First-principles data

Q: What does optB88-vdW give for AuAlTeSe (space group Pmm2)?
A: The volume is 25.9 Å³/atom.

Q: What does MACE-MPA-0 (machine-learned potential) give for ordered Mg0.5Zn0.5O (space group Cm) (Cm atomic arrangement with 50% mixed pairs)?
A: The volume is 12.3 Å³/atom.

Task: estimate the PET-OMat-S+D3(BJ) (machine-learned potential) result for zinc-blende ZnS (biaxial ε_∥ = -2.4%, (001) plane).
Answer: volume 19.1 Å³/atom
In the lab, unstrained ZnS (F-43m) shows a volume of 19.84 Å³/atom (diffraction).

Q: What does GGA-PBEsol give for LiNbO3-type manganese metastannate (biaxial ε_∥ = -4.5%, (0001) plane)?
A: The volume is 11.3 Å³/atom.
As measured, unstrained MnSnO3 (R-3) has a volume of 12.02 Å³/atom (diffraction).

Task: estimate the GGA-PBEsol result for ordered Ga0.75Al0.25N (space group Pm) (biaxial ε_∥ = +2%, (001) plane).
Answer: volume 11.4 Å³/atom

Task: estimate the PET-OMat-S (machine-learned potential) result for HfWTi2O8 (space group Cmmm) (-3% uniaxial strain along [100]).
Answer: volume 11.4 Å³/atom

Task: estimate the r²SCAN result for TiFeTe (space group F-43m).
Answer: volume 16.7 Å³/atom

Q: What does PET-OMAD-S (machine-learned potential) give for LaIn3 (space group Pm-3m)?
A: The volume is 26.0 Å³/atom.

Task: estimate the MACE-MPA-0 (machine-learned potential) result for HfNb3O8 (space group Immm) (biaxial ε_∥ = -0.8%, (001) plane).
Answer: volume 12.3 Å³/atom

Task: estimate the PET-OMAD-S (machine-learned potential) result for gray tin (tin) (ε_[001] = -0.8%, uniaxial).
Answer: volume 34.7 Å³/atom
In the lab, unstrained Sn (Fd-3m) shows a volume of 34.19 Å³/atom (diffraction).

Q: What does AM05 give for ordered Si0.5Ge0.5 (space group Pmma) (biaxial ε_∥ = -3%, (010) plane)?
A: The volume is 20.6 Å³/atom.

Q: What does EAM (force field) give for CuFe (space group P-6m2)?
A: The volume is 11.9 Å³/atom.

Q: What does SevenNet-l3i5 (machine-learned potential) give for TaNbO5 (space group P2/m)?
A: The volume is 14.3 Å³/atom.

Q: What does GGA-PBE give for GeSi6C7 (space group R3m)?
A: The volume is 10.7 Å³/atom.

Q: What does MACE-MPA-0 (machine-learned potential) give for Na2H8AsPO10 (space group Pm)?
A: The volume is 10.8 Å³/atom.

Task: estimate the GGA-PBE result for ordered W0.25Mo0.75 (space group P2/m).
Answer: volume 15.8 Å³/atom